Q: What does HISS give for NbCr2C2 [R-3m] (+0.75% [1-100] uniaxial strain) (remark: doubtful: the cell isn't fully relaxed)?
A: The theoretical VBM–CBM gap is 0.00 eV.

Q: What does LC-ωPBE+SOC give for MgPb4Te2S2Se [C2/m]?
A: The theoretical VBM–CBM gap is 3.70 eV.

Q: What does r²SCAN give for La2Ag2SiAl [P3m1]?
A: The theoretical VBM–CBM gap is 0.00 eV.

Task: estimate the r²SCAN result for MoCu4 [R-3m] (on the lattice of MoPd4).
Answer: theoretical VBM–CBM gap 0.00 eV

Task: estimate the DD-RSH-CAM result for W4S6TeSe [Cm].
Answer: theoretical VBM–CBM gap 1.59 eV

Q: What does r²SCAN give for Ti4ZrMo3C4 [R3m]?
A: The theoretical VBM–CBM gap is 0.00 eV.

Q: What does LDA give for Ba2PtO4 [Pbam]?
A: The theoretical VBM–CBM gap is 0.62 eV.

Task: estimate the r2SCAN0 result for rutile SnO2 [P42/mnm] (at 4.5 GPa).
Answer: theoretical VBM–CBM gap 4.61 eV
Experiment gives SnO2 (P42/mnm) at ambient pressure a band gap of 3.62 eV (300 K).

Task: estimate the mBEEF result for MgZnGeS4 [I-4] (+2.4% [110] uniaxial strain).
Answer: theoretical VBM–CBM gap 3.00 eV

Q: What does PBEsol give for Ga3Al2N5 [R3m]?
A: The theoretical VBM–CBM gap is 2.38 eV.
In experiments on Al0.4Ga0.6N (alloy, wurtzite, P63mc), the band gap is 4.22 eV (film, 295 K, optical transmission).

Task: estimate the r²SCAN result for Mg2HfO4 [Fd-3m] (external pressure of 12 GPa).
Answer: theoretical VBM–CBM gap 5.55 eV

Task: estimate the HSE06 result for KRb3Pd2H4 [Amm2].
Answer: theoretical VBM–CBM gap 1.61 eV

Q: What does HSE06 give for LaScS2 [R3m]?
A: The theoretical VBM–CBM gap is 0.00 eV.

Q: What does SG4 give for MoRu3Al2 [P4/mmm] (cell parameters taken from MoRu3Si2)?
A: The theoretical VBM–CBM gap is 0.00 eV.

Task: estimate the PBEsol result for Mo5Al [P2/m].
Answer: theoretical VBM–CBM gap 0.00 eV

Task: estimate the LDA result for ScRh2Ni [P4/mmm] (cell parameters taken from ScRh2Pt).
Answer: theoretical VBM–CBM gap 0.00 eV

Task: estimate the DSH result for Li3TaS3Te [R3m].
Answer: theoretical VBM–CBM gap 4.71 eV

Q: What does HISS give for ordered ZnSe0.625Te0.375 [P3m1]?
A: The theoretical VBM–CBM gap is 1.80 eV.

Task: estimate the LDA result for KTlS [P3m1].
Answer: theoretical VBM–CBM gap 1.57 eV

Q: What does optB86b-vdW give for Bi2Sc2AlN5 [R3m]?
A: The theoretical VBM–CBM gap is 0.00 eV.

Q: What does HSE06 give for Hf2GaBi3 [P-4m2] (-4.5% biaxial strain parallel to (001))?
A: The theoretical VBM–CBM gap is 0.00 eV.

Task: estimate the AM05 result for Au2B [Pnnm].
Answer: theoretical VBM–CBM gap 0.00 eV

Task: estimate the LDA result for ZrRuS [F-43m].
Answer: theoretical VBM–CBM gap 0.00 eV

Task: estimate the HSE06 result for chalcopyrite copper gallium telluride [I-42d] (+3% [100] uniaxial strain).
Answer: theoretical VBM–CBM gap 1.26 eV
When unstrained CuGaTe2 (chalcopyrite, I-42d) is measured, the band gap is 1.23 eV.